First-principles data

- NaYPb2O6 [P4/mmm]: PBEsol formation enthalpy -1.51 eV atom⁻¹
- GeSe (germanium monoselenide), atomically thin sheet: PBEsol calculated smallest valence-to-conduction band gap at the same k-point 1.091 eV
- V6O7F5 [Amm2], Amm2 configuration, 60% heteroatomic pairs: WC (remark: doubtful: it includes the strain energy of another functional's geometry) total energy minus that of the Amm2 configuration in which 62% of pairs are unlike -0.005 meV per atom
- HfWO5 [Pmn21], +2% biaxial strain parallel to (010): RPBE electron band mass 0.65 m_0
- hexagonal GaTe [P63/mmc]: PBE+D3(BJ) electronic density of states near the Fermi level (within about 0.2 eV) 0.016 states/eV per atom
- CsSb2Se6 [Fd-3m]: SevenNet-0 (machine-learned potential) formation enthalpy -0.22 eV atom⁻¹
- CuNi7C2 [P4/mmm]: PET-OMat-S (machine-learned potential) (remark: without LO-TO splitting) top zone-centre optical mode 725 cm⁻¹
- moissanite-6H (silicon carbide), initial structure: P63mc, variant 2: PBE+D3(BJ) average volume per atom 10.3 Å³/atom [measured: volume 10.36 Å³/atom (6-layer polytype, diffraction)]
- HfSiC2 [R3m], +1% uniaxial strain along [1-100]: PBEsol (remark: doubtful) directional harmonic mean hole mass ⟨1/mh*⟩⁻¹ 1.043 m_0
- Ti2Pt2GeSi [Pmn21]: PBE formation enthalpy -0.90 eV atom⁻¹
- CuInO2 (copper indium oxide) [P4mm], at 8 GPa: PBE relative change in volume ΔV/V0 -12.39 %
- ZrVS4 [Pc], non-spin-polarized: PBEsol unit-cell parameter a 5.843 angstrom, cell parameter along the b axis 6.162 angstrom, length of lattice vector c 5.746 angstrom, mass per unit volume 4.342 g/cc, mean distance to the closest neighbouring atom 2.389 angstrom